Simulation summary

EAM (force field) run on Fe2Co4Pd3Pt3 (space group Cm) finished: shear modulus (Hill average) = 61.62 GPa, Young's modulus (Hill average) = 168.0 GPa, highest zone-centre vibration of the computed cell = 276.3 cm⁻¹, Poisson's ratio (Hill average) = 0.363, longitudinal speed of sound in a polycrystal = 4.650 km/s, transverse speed of sound in a polycrystal = 2.156 km/s
r2SCAN meta-GGA run on Fe2Co2Al(0001) surface (space group R-3m), d_slab = 12.3 Å finished: mean distance to the nearest neighbour = 2.399 Å, distance between the film's outermost nuclei = 11.28 Å, shortest distance between two atoms = 2.339 Å
DFT (PBEsol) run on TiPdSi(110) surface (space group Pnma), d_slab = 6.4 Å finished: surface energy = 2.35 J/m2
r2SCAN meta-GGA run on PtZn3, thin film exposing the (100) face, around 8 Å in thickness (remark: doubtful) finished: work function = 4.52 eV
r2SCAN meta-GGA run on Mn3ReO6 (space group P2_1/c) (remark: not the ground state; doubtful: the run may have ended in a false, metastable or unconverged electronic or spin state) finished: density of states within about 0.4 eV of the Fermi level = 0.262 states/eV per atom, spin polarisation near the Fermi level = -34.75 %
DFT-LDA run on NiSn2(010) surface (space group Pnma), d_slab = 8.0 Å finished: density of states within about 0.2 eV of the Fermi level = 0.576 states/eV per atom
DFT-LDA run on YHfSb, (100) film, about 8 Å thick (on the ordered crystal's own axes) finished: work function = 3.92 eV
vdW-DF3-opt2 run on BaCaZn, (100) film, about 14 Å thick (on the ordered crystal's own axes) finished: density of states within about 0.2 eV of the Fermi level = 1.012 states/eV per atom
DFT-LDA run on ordered Ge0.875Si0.125 (space group Pm), neutral Ge_i center, 64-atom simulation cell, Ge-rich chemical potentials (remark: doubtful: it includes the strain energy of another functional's geometry) finished: formation energy = 2.62 eV
HSE06 hybrid DFT run on HfNiSi2(100) surface (space group P4/nmm), d_slab = 14.6 Å finished: work function = 4.41 eV
BLYP run on RbBi2 (space group Fd-3m), Pb substituting for Bi, 1 in 16 (remark: doubtful: the k-mesh, or the interpolation on it, may be too coarse) finished: density of states within about 0.4 eV of the Fermi level = 0.330 states/eV per atom
BLYP run on CaCu4P2(001) surface (space group P4_2/mnm), d_slab = 9.4 Å (remark: doubtful: it includes the strain energy of another functional's geometry) finished: surface energy = 0.83 J/m2
MACE-MPA-0 (machine-learned potential) run on BaSr3O3 (space group R3m) finished: bulk modulus = 28 GPa
SevenNet-l3i5 (machine-learned potential) run on TaNbNi2Si2 (space group Pmn2_1) finished: shear modulus (Hill average) = 78.98 GPa, Young's modulus (Hill average) = 210.3 GPa, highest zone-centre vibration of the computed cell = 392.1 cm⁻¹, energy of mixing from NbNiSi and TaNiSi in the Pnma structure = -2.049 meV/atom, Poisson's ratio (Hill average) = 0.332, longitudinal speed of sound in a polycrystal = 5.866 km/s
r2SCAN meta-GGA run on Ca2HfO4(100) surface (space group Pbam), d_slab = 11.4 Å finished: surface energy = 1.56 J/m2
r2SCAN+D3(BJ) run on NiTa2Se6 (space group C2/m) finished: formation energy = -0.76 eV/atom
rev-vdW-DF2 run on Ca2Tl2S2BrCl (space group Pm) finished: energy of mixing from CaTlSCl and CaTlSBr in the R3m structure = 0.721 meV/atom
BLYP run on Co3Al3Si (space group R-3m), neutral Si interstitial, 28-atom cell, from the pure elements (remark: doubtful: it includes the strain energy of another functional's geometry) finished: formation energy = 1.09 eV
HSE06 hybrid DFT run on ordered PbS0.75Se0.25 (space group P-1), Br_Se center, site fraction 1/4 finished: calculated widest gap near the Fermi level = 0.791 eV, calculated gap between filled and empty levels = 0.000 eV
optB88-vdW run on V2CS2 (space group R-3m) finished: density of states within about 0.4 eV of the Fermi level = 0.387 states/eV per atom
HSE06 hybrid DFT run on VMoC(11-20) surface (space group P3m1), d_slab = 7.4 Å finished: calculated band gap = 0.00 eV [measured: bulk VMoC (hexagonal): band gap = 0 eV (a metal, no gap)]
HSE06+D3 run on bismuth selenide iodide (BiSeI) (space group P2_1/m) finished: volume = 36.8 Å³/atom [measured: BiSeI (Pnma): volume = 32.34 Å³/atom (293 K, diffraction)]
HSEsol run on Ga2AlB2As5(11-20) surface (space group R3m), d_slab = 7.5 Å finished: calculated band gap = 1.43 eV
MS0 run on TiNi3Si8 (space group R-3m), Co_Ni center (site 2 of 2), site fraction 1/12 finished: density of states within about 0.4 eV of the Fermi level = 0.329 states/eV per atom
r2SCAN+rVV10 run on Co3PdNi(010) surface (space group Cmcm), d_slab = 11.2 Å finished: magnetic moment = 1.33 μB/atom
r2SCAN+D3(BJ) run on BiSF (space group P3m1), two-dimensional structure, 1 ML finished: calculated band gap = 2.36 eV
HSE06 hybrid DFT run on HfMoGe(001) surface (space group Pnma), d_slab = 4.1 Å (remark: doubtful: it includes the strain energy of another functional's geometry) finished: surface energy = 2.48 J/m2
r2SCAN meta-GGA run on Sc2InAlN4(110) surface (space group P4mm), d_slab = 11.1 Å finished: surface energy = 0.99 J/m2
HSE06 hybrid DFT run on β-TaNO (space group P21/c), Se substituting for Ta, 1 in 8 finished: lattice constant a = 4.982 Å, lattice constant b = 5.068 Å, lattice constant c = 5.200 Å, mean distance from the doped site to its 7 nearest neighbours = 2.201 Å, change in volume per atom = 1.804 %
DFT (PBEsol) run on KNaTl2O2 (space group Cm) finished: volume = 21.5 Å³/atom
r2SCAN meta-GGA run on MoIrCo2 (space group P4/mmm), neutral Co_Mo center, 32-atom simulation cell finished: density of states within about 0.4 eV of the Fermi level = 0.808 states/eV per atom, spin polarisation near the Fermi level = -15.94 %, net spin moment of the cell = 15.63 μB, largest spin moment on one atom = 2.202 μB
PBE0 run on ZnAlAsSe (space group R3m), Sb_Se center, site fraction 1/7 (remark: doubtful: a missing or small moment may come from starting with too little spin, or none) finished: calculated widest gap near the Fermi level = 2.429 eV, net spin moment of the cell = 0.000 μB, largest spin moment on one atom = 0.000 μB